Experiment gives Te (P3121) a highest zone-centre phonon of 140 cm⁻¹ (trigonal, 300 K, Raman scattering).
Task: estimate the MS2 result for trigonal Te (P3121) (remark: without LO-TO splitting).
Answer: highest optical phonon frequency at Γ 134 cm⁻¹

Task: estimate the DFT (PBEsol) result for Ga₃P₂As (#44) (remark: without LO-TO splitting).
Answer: highest optical phonon frequency at Γ 370 cm⁻¹

Task: estimate the PET-MAD-S 1.6 (machine-learned potential) result for HfTiN₂ (#187) (remark: without LO-TO splitting).
Answer: highest optical phonon frequency at Γ 680 cm⁻¹

Task: estimate the SevenNet-l3i5+D3(BJ) (machine-learned potential) result for In₄TeSe₂S (#156) (remark: without LO-TO splitting).
Answer: highest optical phonon frequency at Γ 244 cm⁻¹

Task: estimate the DFT (PBE) result for a 2D sheet of ZnCl₂ (remark: without LO-TO splitting).
Answer: highest optical phonon frequency at Γ 268 cm⁻¹

Task: estimate the r2SCAN meta-GGA result for ω-Nb (P6/mmm) (remark: without LO-TO splitting).
Answer: highest optical phonon frequency at Γ 199 cm⁻¹

Q: What does SevenNet-l3i5 (machine-learned potential) give for Co2Ni2SiGe (P3m1) (remark: without LO-TO splitting)?
A: The highest optical phonon frequency at Γ is 387 cm⁻¹.

Q: What does DFT (PBE) give for Pb₂SnTiO₆ (#99) (remark: without LO-TO splitting)?
A: The highest optical phonon frequency at Γ is 807 cm⁻¹.

Task: estimate the DFT-LDA result for CdI2-type MnI₂ (pressure: 6 GPa) (remark: not the ground state; without LO-TO splitting).
Answer: highest optical phonon frequency at Γ 217 cm⁻¹

Q: What does PET-MAD-S 1.6 (machine-learned potential) give for PbZrO₃ (#99) (biaxial ε∥ = -2%, (001) plane) (remark: without LO-TO splitting)?
A: The highest optical phonon frequency at Γ is 581 cm⁻¹.

Task: estimate the MACE-MPA-0 (machine-learned potential) result for NaAuTe (#194) (remark: without LO-TO splitting).
Answer: highest optical phonon frequency at Γ 141 cm⁻¹

Task: estimate the DFT (PBEsol) result for Ge₃Si (#160) (biaxial ε∥ = -2.25%, (0001) plane) (remark: without LO-TO splitting).
Answer: highest optical phonon frequency at Γ 411 cm⁻¹

Task: estimate the SevenNet-0 (machine-learned potential) result for CoNiCu (#156) (remark: without LO-TO splitting).
Answer: highest optical phonon frequency at Γ 225 cm⁻¹

Q: What does MACE-MPA-0 (machine-learned potential) give for MgCd₂Zn₂O₅ (#160) (remark: without LO-TO splitting)?
A: The highest optical phonon frequency at Γ is 556 cm⁻¹.

In the lab, unstrained SnO2 (rutile, P42/mnm) shows a highest zone-centre phonon of 782 cm⁻¹ (single crystal, B2g, Raman active).
Q: What does PET-MAD-S 1.6+D3(BJ) (machine-learned potential) give for rutile SnO₂ (biaxial ε∥ = +0.75%, (110) plane) (remark: without LO-TO splitting)?
A: The highest optical phonon frequency at Γ is 755 cm⁻¹.

Task: estimate the PET-OMAD-S (machine-learned potential) result for Ge₅Si₇ (#25) (remark: without LO-TO splitting).
Answer: highest optical phonon frequency at Γ 476 cm⁻¹